Calculated properties

crystal & space group & system & measured & functional & volume [A^3/atom] \\
\hline
V5B2Si & I4/mcm & - & volume 11.38 Å³/atom (diffraction) & GGA-PBEsol & 11 \\
MnVAlSn2 & Cmce & - & - & GGA-PBE & 18 \\
SnZnSe$_2$ & R$\bar{3}$m & - & - & PET-MAD-S 1.6 (machine-learned potential) & 23 \\
In3GaTeSe3 & P3m1 & +2.4% biaxial strain in the (0001) plane & - & PET-OMat-S+D3(BJ) (machine-learned potential) & 30 \\
ZnAl2S4 & Fd-3m & - & volume 17.88 Å³/atom (diffraction) & vdW-DF-cx & 18 \\
Y$_2$ScGaN$_4$ & R3m & - & - & GGA-PBEsol & 12 \\
GeBi3SbSe7 & P3m1 & - & - & rVV10 & 29 \\
Na$_2$La$_2$Si$_3$O$_{10}$ & I4/mmm & ε$_{biax}$ = -1.6% in the (001) plane & - & GGA-PBEsol & 10 \\
A15 Nb$_3$Sb & - & ε$_{biax}$ = -3.6% in the (001) plane & unstrained Nb3Sb (Pm-3n): volume 18.24 Å³/atom (diffraction) & CHGNet 0.3.0 (machine-learned potential) & 18 \\
CuZn$_3$O$_4$ & P3m1 & - & - & MACE-MPA-0 (machine-learned potential) & 12 \\
3C-SiC & F$\bar{4}$3m & - & volume 10.35 Å³/atom (diffraction) & LDA & 10 \\
VSiC$_2$ & P3m1 & - & - & r²SCAN & 11 \\